Calculated properties

We ran r²SCAN on KSe4TeTl (Cm) and found that its min. optical phonon freq. at Γ (imag. as negative) is 32.05 cm^-1.
When Br4C6O6Ru2 (C2/m) is calculated with PET-OMat-S+D3(BJ) (machine-learned potential), the min. optical phonon freq. at Γ (imag. as negative) is 40.17 cm^-1.
We ran GFN1-xTB (tight binding) on AsGa3P2 (I-4m2) (-3% (001) biaxial strain, out-of-plane dimension fixed) (remark: without LO-TO splitting) and found that its maximum zone-center phonon frequency (no LO-TO splitting) is 361 cm^-1.
We ran HSE on Ag2CdSiSTe3 (Cm) and found that its calculated minimum direct band gap is 1.214 eV and its m_h* (harmonic average over directions) is 0.518 m₀.
When Ca2LaNbO6 (I4/m) is calculated with HSE, the calculated bandgap is 4.5 eV.
We ran OFR2 on CoCuPt (Imm2) and found that its average DOS within approximately ±0.2 eV of the Fermi level is 0.976 states/eV per atom, its mean magnitude of the group velocity on the Fermi surface is 2.957 10⁵ m/s, its spin polarization near the Fermi level is -67.32 % and its highest spin magnetic moment among all atomic sites is 1.852 Bohr magnetons.
We ran PET-OMat-S (machine-learned potential) on AsCd2P2SbSn2 (C2) and found that its volume is 29 Å³/atom.
When rhombohedral S2W (uniaxial strain ∥ [11-20]: -0.5%) is calculated with r²SCAN+rVV10, the volume is 18 Å³/atom. In the lab, unstrained S2W (R3m) shows a volume of 17.74 Å³/atom (diffraction).
When AlGa3NSb3 (Pmm2) is calculated with HSE, the calculated bandgap is 0.0 eV.
When GaVZr (I4/mmm) is calculated with r²SCAN+SOC, the volume is 17 Å³/atom.
When CuO3Sr2 (Immm) is calculated with HSE12, the volume is 14 Å³/atom. As measured, CuO3Sr2 (Immm) has a volume of 14.54 Å³/atom (diffraction).
We ran BEEF-vdW on Hf2PdSi2 (Immm) and found that its calculated bandgap is 0.0 eV.
We ran MACE-MPA-0 (machine-learned potential) on Fe3MgSn2 (P6/mmm) and found that its formation energy is 0.1 eV/atom.
We ran DFT-LDA on CoNi2Ga3 (P4/mmm) (at 8 GPa) and found that its volume is 11 Å³/atom.
We ran r²SCAN on Ti2V3Ni (R-3m) and found that its volume is 14 Å³/atom.
We ran OFR2 on AgAlCuPt (Pmmm) and found that its calculated bandgap is 0.0 eV.
When rhombohedral BaO3Ti (R3m) (uniaxial strain ∥ [11-20]: +0.75%) is calculated with r²SCAN, the min. optical phonon freq. at Γ (imag. as negative) is 166.3 cm^-1, the average electronic part of the relative permittivity is 5.243 and the n_∞ (orientational average) is 2.290. Measurements on unstrained BaO3Ti (P4mm) find an electronic permittivity of 5.4 and a refractive index of 2.4 (average index).
We ran PET-OMAD-S (machine-learned potential) on Al7Ir (Pmmm) and found that its formation energy is -0.2 eV/atom.
When KMg4Sb3 (R-3m) (ε_biax = +2% in the (0001) plane) is calculated with r²SCAN, the elastic strain energy is 6.468 meV/atom and the mean in-plane normal stress in the tension-positive convention is 1.639 GPa.
When Ca4OTe3 (Pm-3m) is calculated with DFT-LDA, the volume is 27 Å³/atom.
We ran r²SCAN on LaCeIr2Ga6 (Amm2) (-1% biaxial strain in the (001) plane) and found that its average DOS within approximately ±0.2 eV of the Fermi level is 0.861 states/eV per atom, its elastic strain energy is 1.075 meV/atom and its mean in-plane normal stress in the tension-positive convention is -1.028 GPa.
We ran GGA-PBEsol on CuIn4Ni (P4/mmm) (same cell size and shape as NiAgIn4) and found that its ρ_0λ along c is 11.37 10⁻¹⁶ Ω m².
When NbPdZn2 (P4/mmm) is calculated with GGA-PBEsol (remark: doubtful: it relaxed to a cell whose proportions differ from the given one's by over 8%), the C13 is 151.3 GPa, the C33 is 170.8 GPa, the C44 is 105.5 GPa, the unscreened plasma energy averaged over polarisation directions is 5.065 eV, the free-carrier plasma energy in the ab plane is 5.433 eV and the c-axis Drude plasma frequency is 4.236 eV.
When GaAl4SbAs4 (Imm2) (at 6 GPa) is calculated with GGA-PBEsol, the volume is 22 Å³/atom.